{"formula": "ordered CdS0.8Se0.2", "sg": "No. 119", "xc": "RPBE", "theoretical bandgap energy [eV]": 1.0}
{"formula": "HfSnS2Se2", "sg": "No. 156", "case": "-1.2% (0001) biaxial strain", "xc": "PBE0", "theoretical bandgap energy [eV]": 1.9}
{"formula": "InAlPSb", "sg": "Pmm2", "case": "+2% biaxial strain in the (001) plane", "xc": "RPBE", "theoretical bandgap energy [eV]": 0.3}
{"formula": "ordered NbS1.5Se0.5", "sg": "No. 156", "xc": "DFT (r2SCAN)", "theoretical bandgap energy [eV]": 0.0}
{"formula": "Ba2HfTiO6", "sg": "Fm-3m", "xc": "PBE0", "theoretical bandgap energy [eV]": 4.6, "measured": "BaHf0.5Ti0.5O3 (alloy, amorphous): optical gap = 4.6 eV (film, direct allowed transition fit, spectroscopic ellipsometry)"}
{"formula": "hcp Au", "sg": "No. 194", "case": "-1.6% (11-20) biaxial strain", "xc": "DFT (LDA)", "theoretical bandgap energy [eV]": 0.0, "measured": "unstrained Au (phase not stated): band gap = 0 eV (a metal, no gap)"}
{"formula": "BeZnSeTe", "sg": "P3m1", "case": "-1.5% biaxial strain in the (0001) plane", "xc": "HSE06@PBE", "theoretical bandgap energy [eV]": 1.9}
{"formula": "Ca2FeI6", "sg": "No. 225", "case": "fixed Sr2FeI6 cell", "xc": "DFT-PBE", "theoretical bandgap energy [eV]": 0.2}
{"formula": "Ta3Te2Se", "sg": "No. 187", "xc": "WC", "theoretical bandgap energy [eV]": 0.0}
{"formula": "CsRbMnCl4", "sg": "I4mm", "case": "spins alternating (110) planes", "xc": "PBE0", "theoretical bandgap energy [eV]": 6.0}
{"formula": "Mo5Ag", "sg": "No. 10", "case": "under uniaxial strain of +1% in the [001] direction", "xc": "DFT-PBE", "theoretical bandgap energy [eV]": 0.0}
{"formula": "Ti4CN3", "sg": "Pm-3m", "case": "at 10 GPa", "xc": "DFT (r2SCAN)", "theoretical bandgap energy [eV]": 0.0}
{"formula": "Li2PNbS6", "sg": "No. 146", "case": "under uniaxial strain of +2% in the [1-100] direction", "xc": "PBE0@PBE", "theoretical bandgap energy [eV]": 2.1}
{"formula": "ordered Mg0.5Zn0.5O", "sg": "No. 123", "case": "under uniaxial strain of -1.6% in the [110] direction", "xc": "HSE06@PBE", "theoretical bandgap energy [eV]": 3.3, "measured": "Mg0.5Zn0.5O (alloy): band gap = 4.5 eV (film, metastable solid solution)"}
{"formula": "TiMnGa2", "sg": "No. 65", "xc": "DFT (LDA)", "theoretical bandgap energy [eV]": 0.0}
{"formula": "ordered In0.5Ga0.5N", "sg": "No. 156", "xc": "PBEsol+SOC", "theoretical bandgap energy [eV]": 0.3, "measured": "In0.5Ga0.5N (alloy, wurtzite, P63mc): band gap = 1.75 eV (film, 295 K, optical absorption)"}
{"formula": "BiSb3Se2Te4", "case": "sheet, -0.8% uniaxial strain in its plane, at right angles to a shortest lattice vector", "xc": "hybrid DFT (HSE06)", "theoretical bandgap energy [eV]": 1.0}
{"formula": "Hf2Ni2GeSi3", "sg": "Pm", "case": "-1% uniaxial strain along [100]", "xc": "DFT-PBE", "theoretical bandgap energy [eV]": 0.0}
{"formula": "ordered Ta1.5Nb0.5O5", "sg": "No. 38", "case": "-1.2% (001) biaxial strain", "xc": "DFT (r2SCAN)", "theoretical bandgap energy [eV]": 3.3}
{"formula": "orthorhombic Ag3Sn", "case": "-1.5% (001) biaxial strain", "xc": "DFT-PBE", "theoretical bandgap energy [eV]": 0.0, "measured": "unstrained Ag3Sn (Pmmn): band gap = 0 eV (a metal, no gap)"}
{"formula": "ordered In0.5Ga0.5P0.5Sb0.5", "sg": "No. 25", "xc": "PBE+D2", "theoretical bandgap energy [eV]": 0.0}
{"formula": "Sr2ZrSnO6", "sg": "No. 87", "case": "under uniaxial strain of +0.8% in the [001] direction", "xc": "DFT (LDA)", "theoretical bandgap energy [eV]": 4.0}
{"formula": "PtNi3Si4", "sg": "Pm", "case": "-1.6% biaxial strain in the (001) plane", "xc": "TPSS", "theoretical bandgap energy [eV]": 0.0}
{"formula": "Na4AuCuP2", "sg": "No. 12", "case": "+3% (100) biaxial strain", "xc": "PBE+D3(BJ)", "theoretical bandgap energy [eV]": 0.4}